Simulation summary

## orthorhombic K₂TlPO₄ in Imm2, #44
mTASK results
computed band-gap energy: 6.2 eV

## rhombohedral CdZnSSe in R3m, #160
PET-MAD-S 1.6 (machine-learned potential) results
atomic volume: 24 A^3/atom

## trigonal Nb₂SnSe₆ in P3̄m1, #164
rVV10 results
lowest Γ-point phonon frequency excluding acoustic modes (imaginary reported as negative): 21.45 cm-1

## rhombohedral indium(I) selenide in R3̄m, #166
GGA-PBEsol results
atomic volume: 26 A^3/atom

## orthorhombic HfMoGe in Pnma, #62, -1% (010) biaxial strain
r²SCAN results
remark: without LO-TO splitting
highest-frequency Γ mode without LO–TO splitting: 315 cm-1

## monoclinic Sc₂InYN₄ in Cm, #8
mBEEF results
remark: doubtful: it includes the strain energy of another functional's geometry
heat of formation: -1.4 eV per atom

## rhombohedral HfSn₂Se₆ in R3̄, #148
rev-vdW-DF2 results
atomic volume: 27 A^3/atom

## orthorhombic TaRu in Pnma, #62
PET-OMat-S (machine-learned potential) results
atomic volume: 16 A^3/atom
measured: TaRu (P4/mmm): volume = 15.96 Å³/atom (diffraction)

## rhombohedral SrLa₂SnO₆ in R3̄, #148
GGA-PBEsol results
reciprocal of the direction-averaged inverse hole effective mass: 1.187 m_0
G_Hill: 47.72 GPa
E_Hill: 122.5 GPa
second-order elastic constant C11: 203.2 GPa
second-order elastic constant C12: 90.74 GPa

## cubic strontium fluoride
AFQMC results
bulk modulus: 77 GPa
measured: bulk modulus = 71.4 GPa (220 K)

## cubic trichromium silicide in Fm3̄m, #225, uniaxial strain ∥ [001]: +1.6%
r²SCAN-L results
remark: doubtful
net magnetic moment μ: 0.5 Bohr magnetons per atom

## Zn6TiO8 in Fm-3m
HSE results
computed band-gap energy: 3.1 eV

## hexagonal PtIr₂Cu₃ in P6̄m2, #187, +1.5% (0001) biaxial strain
GGA-PBEsol results
electronic DOS in a window of about ±0.2 eV centered on the Fermi energy: 1.182 states/eV per atom
strain energy per atom: 9.324 meV atom⁻¹
mean in-plane stress σ∥ (positive = tensile): 6.986 GPa

## tetragonal ordered Sr₀.₅Ca₀.₅O in P4/mmm, #123
GGA-PBEsol results
computed band-gap energy: 3.3 eV

## Ge4Sn2SiC in Pm
MS-B86bl results
remark: doubtful: it includes the strain energy of another functional's geometry
heat of formation: 0.4 eV per atom

## delafossite LaCuO₂ in R3̄m, #166, [112̄0] axis strained by +3%, remaining dimensions unchanged
SCAN0 results
computed band-gap energy: 4.7 eV

## cubic Sc₆SiGeC₂ in Fm3̄m, #225
LDA results
atomic volume: 16 A^3/atom

## cubic Ru₇Rh in Fm3̄m, #225
r²SCAN results
ρ_calc: 12.41 g cm⁻³
avg. NN distance rNN: 2.677 Å
unit-cell parameter a: 7.570 Å
⟨dNN⟩ (Ru site, 12-fold coordination): 2.677 Å

## RhLiCu4 in F-43m
HSE results
electronic DOS in a window of about ±0.2 eV centered on the Fermi energy: 0.266 states/eV per atom
G_Hill: 51.98 GPa
E_Hill: 135.4 GPa
second-order elastic constant C11: 167.1 GPa
second-order elastic constant C12: 87.60 GPa
second-order elastic constant C44: 62.19 GPa

## Ni7Cu in Fm-3m
MACE-MPA-0 (machine-learned potential) results
remark: without LO-TO splitting
highest-frequency Γ mode without LO–TO splitting: 280 cm-1

## Ag2CdGeS4 in I-42m, -1% uniaxial strain along [100]
HSE results
lowest Γ-point phonon frequency excluding acoustic modes (imaginary reported as negative): 41.39 cm-1

## ZrCu2Sn in P63/mmc
WC results
remark: doubtful: it includes the strain energy of another functional's geometry
heat of formation: -0.3 eV per atom

## triclinic InAsSSe₃ in P1, #1
HSE results
heat of formation: -0.3 eV per atom

## cubic nickel disilicide in Fm3̄m, #225
rSCAN results
atomic volume: 13 A^3/atom
measured: volume = 13.17 Å³/atom (diffraction)